Computed values

formula	symmetry	system	experiment	theory	remark	ionization potential [eV]
LaPdSbO6	No. 163	(0001)-oriented surface, top layer a half-occupied layer of La, then 3 O, from the bulk band edges	-	r²SCAN	-	4.58
Si2BP	No. 122	(101)-oriented surface, top layer P, then Si, from the bulk band edges	-	HSE	-	5.77
MgFe2O4	Fd-3m	(110) surface, ending in half a plane of O over half a plane of Fe, half a plane of O and MgFeO2, from the bulk band edges	-	r²SCAN+U	-	6.42
Ti3Ni4Sb4	I-42m	(110) surface, ending in TiNi2Sb2 over Ni, from the bulk band edges	-	HSE	-	4.88
MgCd2ZnTe4	I-4	(001) surface, ending in Mg (out of MgCd) over 2 Te, from the bulk band edges	-	r²SCAN+rVV10	-	6.53
cubic CeO2	-	(111)-oriented surface, top layer O, then Ce, from the bulk band edges	CeO2 (Fm-3m): ionisation energy 7.55 eV (film, (111) face, photoelectron spectroscopy)	r²SCAN	-	6.64
AgAlGeO4	No. 82	(110)-oriented surface, top layer O, then Ge, from the bulk band edges	-	HSE	-	8.44
Cu2O	No. 63	(010)-oriented surface, top layer Cu, then O, from the bulk band edges	Cu2O (Pn-3m): ionisation energy 5.15 eV (photoemission threshold)	HSE	-	5.19
Mg(NO3)2·2H2O	No. 14	(100)-oriented surface, top layer O, then H, from the bulk band edges	-	HSE	-	8.44
C12H10N2O4SZn	No. 15	(011)-oriented surface, top layer H (out of CH3), then N (out of HNO), CH (out of C2H), C (out of C2H), H, HO (out of HNO), CH2 (out of CH3) and H, from the bulk band edges	-	HSE	-	6.92
NiPdF6	R-3	(01-12) surface, ending in half a plane of F over 2 F and NiPd, from the bulk band edges	-	r²SCAN+U	-	9.52
Ba2HgS3	No. 62	(100)-oriented surface, top layer Ba, then S (out of HgS), Ba, S, Hg (out of HgS) and S, from the bulk band edges	-	r²SCAN+rVV10	-	3.16
FeO	No. 15	(111)-oriented surface, top layer O, then 2 Fe, from the bulk band edges	-	r²SCAN+U	-	3.97
BaGe7P12	No. 148	(10-11)-oriented surface, top layer Ge, then P, from the bulk band edges	-	HSE	-	5.47
YZnAsO	No. 129	(001)-oriented surface, top layer a half-occupied layer of Zn, then As, from the bulk band edges	-	r²SCAN	-	4.84
GaVO4	No. 63	(011)-oriented surface, top layer 3 O, then O, from the bulk band edges	-	HSE	-	9.47
MgZnSi2As4	No. 82	(101)-oriented surface, top layer a half-occupied layer of As, then Zn, from the bulk band edges	-	HSE	-	5.12
SmTiO3Cl	No. 12	(010)-oriented surface, top layer SmTiO3Cl, then SmTiO3Cl, from the bulk band edges	-	HSE	4f levels left out	7.63
6-MnP4	-	(001)-oriented surface, top layer P, then P and Mn, from the bulk band edges	-	HSE	-	6.27
AgGaTeSe	No. 24	(011)-oriented surface, top layer Se, then Ga, from the bulk band edges	-	HSE	-	5.79
Ba3Sc2WO9	No. 164	(10-11)-oriented surface, top layer a half-occupied layer of BaO, then ScO2, from the bulk band edges	-	r²SCAN	-	4.96
Zn2TeSe	I-42d	(110) surface, ending in Zn over TeSe, from the bulk band edges	-	r²SCAN+rVV10	-	5.61
SrMn(CO3)2	No. 148	(10-14)-oriented surface, top layer O, then O and SrMnC2O2, from the bulk band edges	-	r²SCAN+U	-	5.51
spurrite (Ca5Si2O8(CO3))	-	(100)-oriented surface, top layer O, then C, from the bulk band edges	-	HSE	-	7.42
Y3BiO7	No. 2	(010)-oriented surface, top layer O, then O and 2 O, from the bulk band edges	-	HSE	-	6.95
CaSnTeO6	No. 163	(10-12)-oriented surface, top layer 2 O, then O, from the bulk band edges	-	HSE	-	8.79
alpha-Mg3Bi2	-	(10-11)-oriented surface, top layer Mg, then Bi, from the bulk band edges	-	HSE	-	3.65
BaS3	No. 18	(001)-oriented surface, top layer S, then S and BaS, from the bulk band edges	-	r²SCAN+rVV10	-	5.71
InTeCl	No. 14	(110)-oriented surface, top layer Cl, then TeCl, from the bulk band edges	-	HSE	-	6.99
RbBa2(N3)5	No. 13	(10-2)-oriented surface, top layer N, then RbN, from the bulk band edges	-	r²SCAN	-	5.81
cubic Rb2TiF6	-	(331)-oriented surface, top layer 2 F, then RbF, from the bulk band edges	-	r²SCAN	-	9.03
ErPtSb	F-43m	(110) surface, ending in ErPtSb over ErPtSb, from the bulk band edges	-	r²SCAN	4f levels left out	3.79